Calculated properties

Formula	Symmetry	Functional	Remark	Result	experiment
monoclinic Ge2O6Sn	C2/c, #15	HSE	-	calculated direct band gap 4.33 eV	-
orthorhombic DyO3Rh	Pnma, #62	HSE	4f levels left out	calculated direct band gap 2.65 eV; calculated fundamental gap including spin–orbit effects 2.63 eV	-
Tl2Cu2SnTe4	Fmm2	HSE	-	calculated direct band gap 0.93 eV	-
orthorhombic O3ScV	Ibca, #73	HSE	-	calculated direct band gap 2.54 eV; theoretical density 4.32 g cm⁻³; ΔE vs. competing phases 11 meV atom⁻¹	-
rhombohedral magnesium zirconate	R-3, #148	HSE	-	calculated direct band gap 6.25 eV	-
monoclinic silver orthovanadate	C2/c, #15	HSEsol	-	calculated direct band gap 2.46 eV; theoretical density 6.38 g cm⁻³; ΔE vs. competing phases -43 meV atom⁻¹	-
cubic Ba2O6TeZn	Fm-3m, #225	HSE	-	calculated direct band gap 2.67 eV	-
tetragonal cadmium diarsenide	I4_122, #98	r²SCANh	-	calculated direct band gap 1.60 eV; calculated fundamental gap including spin–orbit effects 1.07 eV; theoretical density 5.75 g cm⁻³; ΔE vs. competing phases -32 meV atom⁻¹	band gap = 1.0 eV (tetragonal), density = 5.8 g/cm³ (directly measured)
orthorhombic vanadium(V) oxide	Pnma, #62	HSE	-	calculated direct band gap 3.78 eV	V2O5 (Pmmn): smallest direct gap = 2.3 eV (powder, diffuse reflectance)
ScInTe3	Cmc21	HSE	-	calculated direct band gap 1.27 eV; calculated fundamental gap including spin–orbit effects 0.86 eV	-
orthorhombic CdCsSmTe3	Cmcm, #63	HSE06+D3	4f levels left out	calculated direct band gap 2.12 eV; calculated fundamental gap including spin–orbit effects 1.76 eV	-
monoclinic Ba7Mo4O19	C2/m, #12	HSE	-	calculated direct band gap 3.57 eV; calculated fundamental gap including spin–orbit effects 3.50 eV	-
monoclinic O5Sc2Sr2	C2/m, #12	HSE	-	calculated direct band gap 5.29 eV; calculated fundamental gap including spin–orbit effects 5.26 eV	-
wakefieldite (yttrium orthovanadate)	-	HSE	-	calculated direct band gap 4.49 eV; calculated fundamental gap including spin–orbit effects 4.49 eV	band gap = 3.8 eV, band gap = 3.5 eV (host of activated phosphor)
alpha-BaCu2Se2	-	HSE	-	calculated direct band gap 1.69 eV; calculated fundamental gap including spin–orbit effects 1.64 eV	band gap = 1.63 eV (diffuse reflectance), band gap = 1.8 eV (powder, 295 K, diffuse reflectance)
tetragonal Cu2HgS4Sn	I-42m, #121	r²SCANh	-	calculated direct band gap 0.59 eV; theoretical density 5.61 g cm⁻³; ΔE vs. competing phases -13 meV atom⁻¹	band gap = 0.83 eV (powder, UV/Vis/NIR diffuse reflectance), density = 5.56 g/cm³ (tetragonal, experimental density)
monoclinic Ca3MoO6	P2_1/c, #14	HSE	-	calculated direct band gap 4.12 eV; theoretical density 4.06 g cm⁻³; ΔE vs. competing phases 21 meV atom⁻¹	-
monoclinic Mg4O5V	C2/m, #12	HSE	-	calculated direct band gap 3.60 eV	-
GaGeSe3	P-31m	HSE	-	calculated direct band gap 1.63 eV	-
tetragonal GeO4Si	I-4, #82	HSE	-	calculated direct band gap 6.87 eV	-
N2S3O2	C2/c	HSE	-	calculated direct band gap 2.30 eV	-
orthorhombic Ag2BaTe2	Pnma, #62	HSE	-	calculated direct band gap 1.48 eV; calculated fundamental gap including spin–orbit effects 1.31 eV	-
double perovskite Ba2O6SbSc	-	HSE	-	calculated direct band gap 5.49 eV	band gap = 4.2 eV (powder, diffuse reflectance)
tetragonal Al4CN2O	I-42m, #121	HSE	-	calculated direct band gap 3.60 eV	-